DFT results

RhCo3 (Cmmm) by MACE-MPA-0 (machine-learned potential) => average volume per atom 12.0 Å³ per atom
PtSTe (P3m1) by r2SCAN+rVV10 => electronic density of states near the Fermi level (within about 0.2 eV) 0.219 states/eV per atom
MoReTe4, sheet, +0.8% uniaxial strain along a shortest lattice vector by GGA-PBEsol => workfunction 4.42 eV
Sr3ZrTi2O9 (P4/mmm), +1% biaxial strain in the (110) plane by r²SCAN => average volume per atom 13.0 Å³ per atom
TiNb2CN2 (I4mm) by PET-OMat-S (machine-learned potential) => average volume per atom 10.8 Å³ per atom
TaNbN2 (P3m1), at 2.5 GPa by PET-OMat-S (machine-learned potential) => average volume per atom 13.2 Å³ per atom
ZrTe5 (Cmcm) by LDA (remark: doubtful: it includes the strain energy of another functional's geometry) => formation energy from the elements -0.49 eV atom⁻¹
Cd2InN (Cmcm) by GGA-PBE => formation energy from the elements 0.44 eV atom⁻¹
HfGeSi2O8 (Pmmm), at 20 GPa by HSE06@PBE => calculated bandgap energy 3.90 eV
HfZrN2F2 (P-4m2) by GW (G0W0 from PBEsol) => calculated direct gap Eg,dir 5.029 eV
PdMn (P4/mmm) by PET-OMat-S (machine-learned potential) (remark: doubtful: it relaxed to a cell whose proportions differ from the given one's by over 8%) => average volume per atom 15.2 Å³ per atom; vs expt.: volume = 14.84 Å³/atom (diffraction)
CuIr (P-3m1) by MACE-MPA-0 (machine-learned potential) => formation energy from the elements 0.07 eV atom⁻¹